HfZr₃Se₈ [P4̄m2, #115], 1 GPa
functional: LDA
average volume per atom: 22.4 Å3/atom

SiC2 [P-3m1], -0.5% biaxial strain in the (0001) plane
functional: PET-OMAD-S (machine-learned potential)
average volume per atom: 9.0 Å3/atom

TaNbC₂ [P4/mmm, #123]
functional: MACE-MPA-0 (machine-learned potential)
average volume per atom: 11.3 Å3/atom

CoAl [R3̄m, #166]
functional: MACE-MPA-0 (machine-learned potential)
average volume per atom: 12.2 Å3/atom

Ru [Im-3m]
functional: r²SCAN
average volume per atom: 14.0 Å3/atom
observed: Ru (P63/mmc): volume 13.55 Å³/atom (diffraction)

Sc2In2Al3N7 [Cm], -0.75% biaxial strain in the (001) plane
functional: GGA-PBEsol
average volume per atom: 10.4 Å3/atom

Cu3Au-type Pt₃Zn, uniaxial strain ε = +3% along [001]
functional: r²SCAN
average volume per atom: 14.9 Å3/atom
observed: unstrained Pt3Zn (Pm-3m): volume 14.75 Å³/atom (diffraction)

Mn₂SSe [C222, #21]
functional: GGA-PBE
average volume per atom: 22.4 Å3/atom

NbFeB [P-62m]
functional: PET-OMat-S (machine-learned potential)
average volume per atom: 11.1 Å3/atom
observed: volume 11.22 Å³/atom (diffraction)

In2Ga2NAs3 [Pm], +1% biaxial strain in the (100) plane
functional: GGA-PBE
average volume per atom: 23.2 Å3/atom

MgZn₄CdO₆ [P3m1, #156], biaxial ε_∥ = -0.8%, (0001) plane
functional: GGA-PBE
average volume per atom: 12.9 Å3/atom

Ba₂TiSnO₆ [P4/mmm, #123], biaxial ε_∥ = +3%, (001) plane
functional: GGA-PBEsol
average volume per atom: 14.0 Å3/atom

Si₅CGe₄ [R3m, #160], uniaxial strain ε = -1% along [0001]
functional: GGA-PBEsol
average volume per atom: 18.9 Å3/atom

Ta₂MoReS₈ [Cm, #8], biaxial ε_∥ = +2.4%, (100) plane
functional: r2SCAN+D3(BJ)
average volume per atom: 19.1 Å3/atom

Ca₂CdGeO₅ [Pmm2, #25]
functional: LDA
average volume per atom: 18.9 Å3/atom

Hg₂Zn₂Se₂TeS [P3m1, #156]
functional: PET-MAD-S 1.6 (machine-learned potential)
average volume per atom: 26.5 Å3/atom

In4Ga2P3As3 [Cm], -1% uniaxial strain along [001]
functional: r²SCAN
average volume per atom: 25.0 Å3/atom

Pb₂Si₃C₃Sn₂ [R3m, #160]
functional: LDA
average volume per atom: 17.7 Å3/atom

GeGaInTe4 [I-4m2]
functional: LDA
average volume per atom: 28.2 Å3/atom

GeTe [P6̄m2, #187]
functional: PET-OMAD-S (machine-learned potential)
average volume per atom: 25.7 Å3/atom
observed: GeTe (Fm-3m): volume 27.27 Å³/atom (diffraction)

SiC [P3m1], at 0.5 GPa
functional: LDA
average volume per atom: 10.4 Å3/atom
observed: SiC (R3m) at ambient pressure: volume 10.35 Å³/atom (diffraction)

hexagonal-diamond Ge [P63/mmc]
functional: GFN1-xTB (tight binding)
average volume per atom: 24.3 Å3/atom
observed: Ge (Fd-3m): volume 22.64 Å³/atom (298 K, diffraction)

Tl₄PtNiH₄ [P4/mmm, #123]
functional: MACE-MPA-0 (machine-learned potential)
average volume per atom: 17.8 Å3/atom

InAl2PAs2 [Imm2], +1.2% biaxial strain in the (010) plane
functional: PET-MAD-S 1.6 (machine-learned potential)
average volume per atom: 24.2 Å3/atom

Cu₈SbAs₃ [Amm2, #38], biaxial ε_∥ = -1%, (010) plane
functional: GGA-PBE
average volume per atom: 14.9 Å3/atom

MgCuBi [P4/nmm, #129]
functional: GGA-PBEsol
average volume per atom: 20.8 Å3/atom

MgHf2O5 [Cmcm], at 5 GPa
functional: GGA-PBEsol
average volume per atom: 12.7 Å3/atom

Fe₂CoPt [Pmm2, #25]
functional: EAM (force field)
remark: doubtful: it relaxed to a cell whose proportions differ from the given one's by over 8%
average volume per atom: 11.7 Å3/atom

Pt₃Se₂Te₄ [C2/m, #12], C2/m atomic arrangement with 50% mixed pairs
functional: PBE+D3(BJ)
average volume per atom: 23.0 Å3/atom

B2 AgCd
functional: GGA-PBE
average volume per atom: 19.3 Å3/atom
observed: volume 18.46 Å³/atom (diffraction)

SnSi₇ [Pmm2, #25]
functional: MACE-MPA-0 (machine-learned potential)
average volume per atom: 22.1 Å3/atom

hexagonal InN, biaxial ε_∥ = -2.25%, (101̄0) plane
functional: WC
average volume per atom: 15.1 Å3/atom
observed: unstrained InN (P63mc): volume 15.39 Å³/atom (diffraction)